{"formula": "Ge4S3Te", "sg": "C2/c, #15", "xc": "DFT (PBEsol)", "mass density [g/cm^3]": 5.021, "⟨dNN⟩ [Å]": 2.549, "a [Å]": 7.689, "lattice parameter b [Å]": 16.03, "c lattice constant [Å]": 6.707, "lattice angle β of the conventional cell [degrees]": 124.6}
{"formula": "lead zirconium titanium nitride (Pb2ZrTiN4)", "sg": "P4mm, #99", "xc": "DFT (r2SCAN)", "mass density [g/cm^3]": 8.200, "⟨dNN⟩ [Å]": 2.086, "a [Å]": 3.970, "c lattice constant [Å]": 7.830, "mean radius of the first coordination shell around the lead site [Å]": 3.025}
{"formula": "potassium hexafluorotechnetate(IV) (K2TcF6)", "sg": "P-3m1, #164", "xc": "DFT (r2SCAN)", "mass density [g/cm^3]": 3.687, "⟨dNN⟩ [Å]": 2.121, "a [Å]": 5.755, "c lattice constant [Å]": 4.555, "K-site bond length averaged over the 12 nearest neighbours [Å]": 2.865, "experimental value": "a = 5.807, c = 4.645 Å (K2GeF6 type)"}
{"formula": "Co-Ag-Sn compound Co2Ag2Sn3", "sg": "Amm2, #38", "xc": "DFT (PBEsol)", "mass density [g/cm^3]": 8.885, "⟨dNN⟩ [Å]": 2.676, "a [Å]": 3.921, "lattice parameter b [Å]": 3.929, "c lattice constant [Å]": 16.73, "Co-site bond length averaged over the 10 nearest neighbours [Å]": 2.689}
{"formula": "yttrium nickel germanide (YNi2Ge2)", "sg": "I4/mmm, #139", "xc": "DFT (r2SCAN)", "mass density [g/cm^3]": 7.343, "⟨dNN⟩ [Å]": 2.494, "a [Å]": 4.041, "c lattice constant [Å]": 9.737, "Ni-site bond length averaged over the 4 nearest neighbours [Å]": 2.337, "experimental value": "a = 4.043, c = 9.763 Å (CeAl2Ga2 type)"}
{"formula": "Pd-Ni compound Pd3Ni5", "sg": "P4/mmm, #123", "xc": "DFT (PBEsol)", "mass density [g/cm^3]": 10.54, "⟨dNN⟩ [Å]": 2.505, "a [Å]": 2.628, "c lattice constant [Å]": 13.98, "Pd-site bond length averaged over the 12 nearest neighbours [Å]": 2.608}
{"formula": "magnesium zinc mercury telluride (Mg2ZnHgTe4)", "sg": "Amm2, #38", "xc": "hybrid DFT (HSE06)", "mass density [g/cm^3]": 5.212, "⟨dNN⟩ [Å]": 2.735, "a [Å]": 9.082, "lattice parameter b [Å]": 9.024, "c lattice constant [Å]": 12.83}
{"formula": "Sr-Cd-Bi compound SrCd2Bi2", "sg": "P-3m1, #164", "xc": "DFT (r2SCAN)", "mass density [g/cm^3]": 7.410, "⟨dNN⟩ [Å]": 3.070, "a [Å]": 4.864, "c lattice constant [Å]": 7.989, "Bi-site bond length averaged over the 7 nearest neighbours [Å]": 3.183}
{"formula": "cesium manganese cobalt chloride (CsMnCoCl6)", "sg": "P312, #149", "xc": "DFT (PBEsol)", "mass density [g/cm^3]": 3.002, "⟨dNN⟩ [Å]": 2.394, "a [Å]": 6.190, "c lattice constant [Å]": 7.659, "Co-site bond length averaged over the 6 nearest neighbours [Å]": 2.238}
{"formula": "Ru-Co-Cu-Al compound RuCoCu2Al6", "sg": "P3m1, #156", "xc": "DFT (r2SCAN)", "mass density [g/cm^3]": 5.143, "⟨dNN⟩ [Å]": 2.436, "a [Å]": 4.095, "c lattice constant [Å]": 9.982, "Ru-site bond length averaged over the 11 nearest neighbours [Å]": 2.597}
{"formula": "CaZn2O3", "sg": "P3m1", "xc": "DFT (r2SCAN)", "mass density [g/cm^3]": 4.441, "⟨dNN⟩ [Å]": 2.003, "a [Å]": 3.371, "c lattice constant [Å]": 8.316, "Ca-site bond length averaged over the 4 nearest neighbours [Å]": 2.180}
{"formula": "Fe-Ir-Ga compound Fe4IrGa5", "sg": "P4/mmm, #123", "xc": "DFT (PBEsol)", "mass density [g/cm^3]": 10.53, "⟨dNN⟩ [Å]": 2.488, "a [Å]": 2.898, "c lattice constant [Å]": 14.35, "mean radius of the first coordination shell around the gallium site [Å]": 2.650}
{"formula": "Cu-Ni-Cd compound Cu4NiCd", "sg": "P4/mmm, #123", "xc": "DFT (PBEsol)", "mass density [g/cm^3]": 9.399, "⟨dNN⟩ [Å]": 2.491, "a [Å]": 2.825, "c lattice constant [Å]": 9.415, "Cu-site bond length averaged over the 12 nearest neighbours [Å]": 2.620}
{"formula": "Ru-Pt-Pd-Ni compound Ru3PtPdNi7", "sg": "Fmmm, #69", "xc": "DFT (PBEsol)", "mass density [g/cm^3]": 11.80, "⟨dNN⟩ [Å]": 2.513, "a [Å]": 7.070, "lattice parameter b [Å]": 7.350, "c lattice constant [Å]": 22.00, "Ru-site bond length averaged over the 12 nearest neighbours [Å]": 2.564}
{"formula": "CdGe4Se5", "sg": "I4/mmm", "xc": "DFT (PBEsol)", "mass density [g/cm^3]": 6.115, "⟨dNN⟩ [Å]": 2.777, "a [Å]": 3.943, "c lattice constant [Å]": 27.86, "Ge-site bond length averaged over the 6 nearest neighbours [Å]": 2.786}
{"formula": "BaAg2", "sg": "Cmmm", "xc": "DFT (r2SCAN)", "mass density [g/cm^3]": 6.572, "⟨dNN⟩ [Å]": 3.054, "a [Å]": 4.865, "lattice parameter b [Å]": 8.408, "c lattice constant [Å]": 4.362, "Ag-site bond length averaged over the 4 nearest neighbours [Å]": 2.992}
{"formula": "Mg-Pb-Bi compound MgPbBi2", "sg": "P4/mmm, #123", "xc": "DFT (r2SCAN)", "mass density [g/cm^3]": 9.212, "⟨dNN⟩ [Å]": 3.250, "a [Å]": 4.111, "c lattice constant [Å]": 6.928, "Pb-site bond length averaged over the 10 nearest neighbours [Å]": 3.473}
{"formula": "Co2PtGeSi2", "sg": "P4/mmm", "xc": "DFT (PBEsol)", "mass density [g/cm^3]": 9.958, "⟨dNN⟩ [Å]": 2.426, "a [Å]": 2.903, "c lattice constant [Å]": 8.743, "Pt-site bond length averaged over the 8 nearest neighbours [Å]": 2.633}
{"formula": "silicon disulfide (SiS2)", "sg": "Fd-3m, #227", "xc": "DFT (r2SCAN)", "mass density [g/cm^3]": 1.358, "⟨dNN⟩ [Å]": 2.092, "a [Å]": 9.661, "S-site bond length averaged over the 2 nearest neighbours [Å]": 2.092, "experimental value": "SiS2 (Ibam): density 2020 kg/m³ (298 K)"}
{"formula": "Mn-Au-Mg compound MnAu3Mg", "sg": "P2_1/m, #11", "xc": "DFT (r2SCAN)", "mass density [g/cm^3]": 13.05, "⟨dNN⟩ [Å]": 2.762, "a [Å]": 4.812, "lattice parameter b [Å]": 4.783, "c lattice constant [Å]": 7.787, "lattice angle β of the conventional cell [degrees]": 108.0}
{"formula": "Ag2InSbSe4", "sg": "Cmme, #67", "xc": "DFT (r2SCAN)", "mass density [g/cm^3]": 6.881, "⟨dNN⟩ [Å]": 2.786, "a [Å]": 8.064, "lattice parameter b [Å]": 11.38, "c lattice constant [Å]": 8.082}
{"formula": "lead niobium sulfide (PbNb2S6)", "sg": "P-31m, #162", "xc": "DFT (r2SCAN)", "mass density [g/cm^3]": 4.497, "⟨dNN⟩ [Å]": 2.500, "a [Å]": 6.348, "c lattice constant [Å]": 6.193, "Nb-site bond length averaged over the 6 nearest neighbours [Å]": 2.447}
{"formula": "SrAuBi", "sg": "P4/nmm", "xc": "DFT (r2SCAN)", "mass density [g/cm^3]": 9.042, "⟨dNN⟩ [Å]": 3.088, "a [Å]": 4.997, "c lattice constant [Å]": 7.261, "minimum Au–neighbor distance d_min [Å]": 3.019}
{"formula": "AgSeO2F", "sg": "P2_1/m, #11", "xc": "hybrid DFT (HSE06)", "mass density [g/cm^3]": 4.674, "⟨dNN⟩ [Å]": 1.847, "a [Å]": 3.872, "lattice parameter b [Å]": 5.704, "c lattice constant [Å]": 7.692, "lattice angle β of the conventional cell [degrees]": 95.97}
{"formula": "Co-Ni-Sn compound Co5NiSn6", "sg": "Cmmm, #65", "xc": "DFT (r2SCAN)", "mass density [g/cm^3]": 9.574, "⟨dNN⟩ [Å]": 2.695, "a [Å]": 4.440, "lattice parameter b [Å]": 13.37, "c lattice constant [Å]": 6.225, "Sn-site bond length averaged over the 8 nearest neighbours [Å]": 2.715}
{"formula": "rubidium thallium silver telluride (RbTlAg2Te2)", "sg": "Pmma, #51", "case": "P2/m ordered phase, 50% dissimilar pairs", "xc": "hybrid DFT (HSE06)", "mass density [g/cm^3]": 6.346, "⟨dNN⟩ [Å]": 3.076}
{"formula": "Ti-Ni-Pb compound TiNi6Pb", "sg": "P4/mmm, #123", "xc": "DFT (r2SCAN)", "mass density [g/cm^3]": 10.20, "⟨dNN⟩ [Å]": 2.529, "a [Å]": 3.674, "c lattice constant [Å]": 7.324, "Pb-site bond length averaged over the 12 nearest neighbours [Å]": 2.655}
{"formula": "B2 CoFe", "xc": "DFT (PBEsol)", "mass density [g/cm^3]": 8.581, "⟨dNN⟩ [Å]": 2.434, "a [Å]": 2.811, "Fe-site bond length averaged over the 8 nearest neighbours [Å]": 2.434, "experimental value": "density 8.2 g/cm³ (wairauite), a = 2.857 Å (diffraction)"}
{"formula": "Rh-Co compound RhCo4", "sg": "I4/m, #87", "xc": "DFT (PBEsol)", "mass density [g/cm^3]": 10.05, "⟨dNN⟩ [Å]": 2.454, "a [Å]": 5.616, "c lattice constant [Å]": 3.547, "Rh-site bond length averaged over the 12 nearest neighbours [Å]": 2.523}
{"formula": "Pb2Cu2Cr2TeS5", "sg": "Pm, #6", "xc": "DFT (r2SCAN)", "mass density [g/cm^3]": 6.250, "⟨dNN⟩ [Å]": 2.497, "a [Å]": 8.005, "lattice parameter b [Å]": 3.790, "lattice angle β of the conventional cell [degrees]": 106.5, "mean radius of the first coordination shell around the lead site [Å]": 3.217}
{"formula": "beryllium copper zirconium sulfide (BeCu2ZrS4)", "sg": "Ama2, #40", "xc": "hybrid DFT (HSE06)", "mass density [g/cm^3]": 4.134, "⟨dNN⟩ [Å]": 2.197, "a [Å]": 7.424, "lattice parameter b [Å]": 8.692, "c lattice constant [Å]": 8.854}
{"formula": "molybdenum vanadium sulfide (Mo3VS8)", "sg": "Pmm2, #25", "xc": "r²SCAN+rVV10", "mass density [g/cm^3]": 4.629, "⟨dNN⟩ [Å]": 2.379, "a [Å]": 3.174, "lattice parameter b [Å]": 12.22, "c lattice constant [Å]": 5.507, "S-site bond length averaged over the 3 nearest neighbours [Å]": 2.387}